DFT results

HSE06@PBE run on HfZr3S8 [C2/m], +5.4% shear strain between [010] and [100] finished: computed energy band gap = 1.82 eV
evGW0@PBEsol run on ZrPt2Se6 [C2/m], -1.2% biaxial strain in the (001) plane finished: computed energy band gap = 1.09 eV
LDA run on C11H15CuCl2N2O2 [P1], under 1 GPa finished: harmonic mean of the directional hole effective masses = 3.291 m_0
HSE run on CdSe2 [Fm-3m] finished: electronic density of states near the Fermi level (within about 0.2 eV) = 0.607 states/eV per atom, mean Fermi velocity ⟨vF⟩ = 8.591 10⁵ m/s
GGA-PBEsol run on ZrCrAs [Pnma] finished: magnetization M = 0.00 Bohr magnetons per atom
r2SCAN+D3(BJ) run on Sn2TiS2Se4 [P3m1] finished: formation energy per atom = -0.76 eV/atom
HSE run on Sr2Pd3ZnGe4 [P-4m2], uniaxial [001] strain of +0.5% finished: electronic density of states near the Fermi level (within about 0.2 eV) = 0.366 states/eV per atom, energy relative to the unstrained structure = 0.176 meV atom⁻¹, axial stress under uniaxial loading (tensile positive) = 0.338 GPa
SevenNet-0 (machine-learned potential) run on Bi4GeSe3 [P2/c] (remark: doubtful: it relaxed to a cell whose proportions differ from the given one's by over 8%) finished: frequency of the lowest Γ-point optical mode (negative values denote imaginary frequencies) = -35.50 cm⁻¹
HSE06+D3 run on C4H10N2O4 [P212121], (001) plane strained biaxially by -0.5% finished: computed smallest direct gap = 6.719 eV, harmonic mean of the directional hole effective masses = 4.747 m_0; vs expt.: unstrained C4H10N2O4 (P212121): optical gap 5.1 eV (single crystal, UV-vis absorbance and diffuse reflectance edge)
optB86b-vdW+SOC run on CoAg [R-3m] finished: computed energy band gap = 0.00 eV
GGA-PBEsol run on YNaPb2S4 [P2/m] finished: computed smallest direct gap = 1.159 eV
r²SCAN run on In4SbAs3Ge4S4 [R3m] finished: ρ_calc = 4.877 g/cm³, nearest-neighbor distance averaged over all atoms = 2.550 Å, a-axis lattice constant = 9.041 Å, cell length c = 17.67 Å, average nearest-neighbor distance at the 4-coordinate Ge site = 2.600 Å
HSE run on Hf8Ni4As3P [Cm] (remark: doubtful: it includes the strain energy of another functional's geometry) finished: formation energy per atom = -0.92 eV/atom
mBEEF run on K2VBr6 [Fm-3m], (001)-layered antiferromagnetic order finished: magnetization M = 0.00 Bohr magnetons per atom
PET-OMat-S (machine-learned potential) run on Ti2Fe2RhNiAl2 [P-4m2] (remark: without LO-TO splitting) finished: highest Γ-point phonon frequency = 392 cm⁻¹
PET-MAD-S 1.6+D3(BJ) (machine-learned potential) run on carbon tetraiodide [I-42m], uniaxial [110] strain of -1.6% finished: volume = 36.3 Å3/atom